Computed values

Experiment gives unstrained RuO2 (P42/mnm) a volume of 10.46 Å³/atom (diffraction). At the mBEEF level, rutile RuO$_2$ (+1.5% uniaxial strain along [100]) shows a mean atomic volume of 10.4 Å3/atom.
According to r2SCAN meta-GGA, trigonal Nb$_2$C (P$\bar{3}$m1, #164) (-3.6% uniaxial strain along [0001]) has a mean atomic volume of 13.8 Å3/atom.
According to AM05, Zr5TiSn2 (I4/mmm) has a mean atomic volume of 20.8 Å3/atom.
In experiments on unstrained V2O5 (Pmmn), the volume is 12.65 Å³/atom (diffraction). According to HSE06+D3(BJ), triclinic V$_2$O$_5$ (P$\bar{1}$, #2) (+1% uniaxial strain along [100]) has a mean atomic volume of 12.9 Å3/atom.
As measured, unstrained AuSn (P63/mmc) has a volume of 22.35 Å³/atom (diffraction). At the HSE06 hybrid DFT level, delta-AuSn (P63/mmc) (-0.5% uniaxial strain along [0001]) shows a mean atomic volume of 22.9 Å3/atom.
According to HSE06 hybrid DFT, In2AlGaB2P6 (P1) has a mean atomic volume of 18.5 Å3/atom.
At the DFT (PBEsol) level, monoclinic Cu$_2$Al$_2$SO$_3$ (Cm, #8) shows a mean atomic volume of 11.1 Å3/atom.
According to DFT (PBEsol), ScHfRuFe (F-43m) has a mean atomic volume of 15.4 Å3/atom.